[WC] LiBa2TiO6 (Fm-3m), on the lattice of LiBa2RuO6 (remark: doubtful: a missing or small moment may come from starting with too little spin, or none): D(E) averaged from about 0.2 eV below to about 0.2 eV above EF = 1.291 states/eV per atom, highest spin moment of any atom = 0.000 Bohr magnetons
[optB88-vdW] Co2B (I4/mcm), -0.8% biaxial strain in the (001) plane: D(E) averaged from about 0.2 eV below to about 0.2 eV above EF = 1.021 states/eV per atom, spin polarization around the Fermi energy = -50.51 %, highest spin moment of any atom = 0.944 Bohr magnetons; vs observed: unstrained Co2B (tetragonal CuAl2-type, I4/mcm): ordered moment = 0.8 μB (for Co)
[r2SCAN] hexagonal iron germanide, +3% biaxial strain in the (10-10) plane, other dimensions held: D(E) averaged from about 0.2 eV below to about 0.2 eV above EF = 0.498 states/eV per atom, spin polarization around the Fermi energy = -2.74 %, highest spin moment of any atom = 2.583 Bohr magnetons, elastic strain energy = 19.41 meV atom⁻¹, ⟨σ∥⟩ (tension positive) = 6.548 GPa; vs observed: unstrained FeGe (hexagonal, P6/mmm): ordered moment = 1.67 μB (for Fe, 4.2 K)
[r2SCAN] InAuIrHf (F-43m, No. 216): D(E) averaged from about 0.2 eV below to about 0.2 eV above EF = 0.513 states/eV per atom, mean carrier speed at the Fermi energy = 5.772 10⁵ m/s, intraband plasma frequency ωp (isotropic average) = 5.124 eV, bulk resistivity × MFP, directional mean = 11.85 10⁻¹⁶ Ω m²
[PBEsol] AuPt6Sb (Fm-3m, No. 225): D(E) averaged from about 0.2 eV below to about 0.2 eV above EF = 0.850 states/eV per atom, VRH shear modulus G = 44.04 GPa, Hill Young's modulus EH = 124.5 GPa, C11 = 276.5 GPa, C12 = 220.0 GPa, C44 = 59.30 GPa
[HSE06] Al5Rh4Ru (P4/m, No. 83): D(E) averaged from about 0.2 eV below to about 0.2 eV above EF = 0.123 states/eV per atom
[MS2] MoN (P63/mmc), -0.75% uniaxial strain along [0001]: D(E) averaged from about 0.2 eV below to about 0.2 eV above EF = 0.357 states/eV per atom, elastic strain energy = 1.272 meV atom⁻¹, uniaxial stress (tension positive) = -5.286 GPa
[r2SCAN] SrScPt2Zn (I-4m2): D(E) averaged from about 0.2 eV below to about 0.2 eV above EF = 0.495 states/eV per atom, intraband plasma frequency ωp (isotropic average) = 3.816 eV, intraband plasma energy for polarisation parallel to the basal plane = 3.523 eV, c-axis Drude plasma frequency = 4.342 eV, bulk resistivity × MFP, directional mean = 19.26 10⁻¹⁶ Ω m², basal-plane resistivity scaling figure of merit (ρ0λ) = 21.67 10⁻¹⁶ Ω m²
[HSE06] RuGa2Al6 (P-62m): D(E) averaged from about 0.2 eV below to about 0.2 eV above EF = 0.215 states/eV per atom
[HSE06] Ga2ScLa (P4/mmm, No. 123), +1% uniaxial strain along [001], other dimensions held: D(E) averaged from about 0.2 eV below to about 0.2 eV above EF = 0.447 states/eV per atom, mean carrier speed at the Fermi energy = 5.049 10⁵ m/s
[WC] InAu2PdCo (P3m1, No. 156) (remark: not the ground state): D(E) averaged from about 0.2 eV below to about 0.2 eV above EF = 0.981 states/eV per atom, spin polarization around the Fermi energy = -62.96 %, highest spin moment of any atom = 1.914 Bohr magnetons
[rev-vdW-DF2] NbZrGe2Sb2 (P4mm, No. 99), -3% biaxial strain in the (001) plane: D(E) averaged from about 0.2 eV below to about 0.2 eV above EF = 0.288 states/eV per atom, elastic strain energy = 26.67 meV atom⁻¹, ⟨σ∥⟩ (tension positive) = -7.118 GPa
[HSE06] GaAu3Ba (I4mm, No. 107): D(E) averaged from about 0.2 eV below to about 0.2 eV above EF = 0.385 states/eV per atom
[HSE03+SOC] Ti4TaV3Mn2 (Amm2), +2% uniaxial strain along [100]: D(E) averaged from about 0.2 eV below to about 0.2 eV above EF = 0.899 states/eV per atom
[HSE06] GeTe (germanium monotelluride) (Cmcm, No. 63): D(E) averaged from about 0.2 eV below to about 0.2 eV above EF = 0.123 states/eV per atom
[PBEsol] Zn3LaMg4 (P4/mmm, No. 123): D(E) averaged from about 0.2 eV below to about 0.2 eV above EF = 0.689 states/eV per atom